kesterite Cu2CdGeS4 | DFT (PBEsol) | cell volume per atom: 19.4 Å^3/atom [experiment: Cu2CdGeS4 (Pmn21): volume 19.85 Å³/atom (diffraction)]
KTaO3 (Pm-3m), started as Pm-3m | DFT (LDA) | cell volume per atom: 12.3 Å^3/atom [experiment: volume 12.69 Å³/atom (298 K, diffraction)]
CaIn2O4 (P21/m) | vdW-DF3-opt2 | cell volume per atom: 14.2 Å^3/atom
GaB2As2Sb (P3m1) | hybrid DFT (HSE06) | cell volume per atom: 18.0 Å^3/atom
orthorhombic SrPbO3 (Pnma, #62) | DFT (PBEsol) | cell volume per atom: 14.7 Å^3/atom [experiment: volume 14.54 Å³/atom (diffraction)]
Hf1 Ti1 Zn4 (Pmmm, #47) | SevenNet-l3i5 (machine-learned potential) | cell volume per atom: 16.2 Å^3/atom
Ag1 As2 In3 Se2 (P-4m2, #115) | WC | cell volume per atom: 27.8 Å^3/atom
Be1 Ge2 P4 Pb1 (I-4, #82) | MS0 | cell volume per atom: 21.5 Å^3/atom
NbC (P-62m) | PET-OMAD-S (machine-learned potential) | cell volume per atom: 12.0 Å^3/atom [experiment: NbC (Fm-3m): volume 11.16 Å³/atom (diffraction)]
TaCr2Mn (F-43m) | optB88-vdW | cell volume per atom: 12.9 Å^3/atom
Hf1 N6 Ta1 Zr4 (P3m1, #156) | r²SCAN+SOC | cell volume per atom: 11.7 Å^3/atom
La2 Mg1 N1 Zn1 (P4/mmm, #123), at 1.5 gigapascals | DFT (LDA) | cell volume per atom: 20.9 Å^3/atom
Ba1 O3 Ti1 (R-3, #148) | hybrid DFT (HSE06) | cell volume per atom: 14.3 Å^3/atom [experiment: Ba1 O3 Ti1 (R3m): volume 12.83 Å³/atom (diffraction)]
Nb1 Ru4 Ti2 W1 (P4/mmm, #123) | HSEsol+SOC | cell volume per atom: 14.4 Å^3/atom
Cd2 In1 Na1 S1 Se3 (Cm, #8) | DFT (r2SCAN) | cell volume per atom: 28.7 Å^3/atom
Cr1 Pt6 V2 W3 (C2/m, #12) | PET-OMat-S (machine-learned potential) (remark: not the ground state) | cell volume per atom: 14.9 Å^3/atom
Cd2 Hg1 Mg1 S4 (R3m, #160) | PET-OMat-S (machine-learned potential) | cell volume per atom: 25.6 Å^3/atom
Hg1 Mg3 S3 Se1 (Cm, #8) | r²SCAN+SOC | cell volume per atom: 24.3 Å^3/atom
Y4Rh4PbSi3 (I4mm) | hybrid DFT (HSE06) | cell volume per atom: 19.9 Å^3/atom
B6PAs3Sb2 (P3m1) | PET-OMat-S (machine-learned potential) | cell volume per atom: 15.1 Å^3/atom
Cd5 S1 Se2 Te2 (R3m, #160) | PET-OMAD-S (machine-learned potential) | cell volume per atom: 23.6 Å^3/atom
Ag1 Ni3 (C2/m, #12) | DFT (r2SCAN) | cell volume per atom: 12.3 Å^3/atom
Cl1 F1 I1 La1 (R3m, #160), (0001)-plane biaxial strain: -0.75% | HSE06+D3 | cell volume per atom: 28.1 Å^3/atom
Al1 Ga2 N2 P1 (Imm2, #44), (100)-plane biaxial strain: +1% | DFT (PBEsol) | cell volume per atom: 13.9 Å^3/atom